Simulation summary

When GeSiC2 in P-6m2 is calculated with r2SCAN+rVV10, the calculated minimum direct band gap is 1.899 eV. We ran rSCAN on Na2MgZrSe4 in P2/m (-0.5% biaxial strain in the (010) plane) and found that its calculated minimum direct band gap is 1.001 eV. We ran rev-vdW-DF2 on Rb<sub>3</sub>KCl<sub>4</sub>F<sub>4</sub> in Amm2, No. 38 (+1.8% shear strain between [001] and [100]) and found that its calculated minimum direct band gap is 3.130 eV. We ran optPBE-vdW on BiSbSSe<sub>2</sub> in P3m1, No. 156 and found that its calculated minimum direct band gap is 0.357 eV. We ran B3PW91 on InGaN2 in P-4m2 (at 10 GPa) and found that its calculated minimum direct band gap is 1.972 eV. Experiment gives In0.5Ga0.5N (alloy, wurtzite, P63mc) a band gap of 1.75 eV (film, 295 K, optical absorption). When 1T-hafnium(IV) selenide in P-3m1, No. 164 (-1.5% uniaxial strain along [11-20]) is calculated with CAM-B3LYP, the calculated minimum direct band gap is 4.648 eV. Measurements on unstrained HfSe2 (1T, P-3m1) find a smallest direct gap of 2.02 eV (reflectivity). We ran rev-vdW-DF2 on HfZr<sub>2</sub>TiO<sub>8</sub> (hafnium zirconium titanium oxide) in P-42m, No. 111 and found that its calculated minimum direct band gap is 3.413 eV. When beta-GaS in P63/mmc is calculated with HSE06+D3(BJ), the calculated minimum direct band gap is 2.767 eV. Measurements on it find a smallest direct gap of 2.83 eV (single crystal, 298 K, E0 reflection peak at zone centre, possibly excitonic, same for both polarizations). We ran evGW@r2SCAN on Ba2AlTaO6 in Fm-3m and found that its calculated minimum direct band gap is 6.100 eV. When HgZn4S5 in I-4 (+0.8% biaxial strain in the (001) plane) is calculated with r2SCAN0, the calculated minimum direct band gap is 3.458 eV. When zinc-blende ZnS (+1.6% biaxial strain in the (110) plane) is calculated with PBEsol, the calculated minimum direct band gap is 1.895 eV. Experiment gives ZnS (sphalerite, F-43m) a band gap of 3.8 eV (p-type). We ran vdW-DF on RbNaZn<sub>2</sub>P<sub>2</sub> (rubidium sodium zinc phosphide) in P-3m1, No. 164 and found that its calculated minimum direct band gap is 0.971 eV.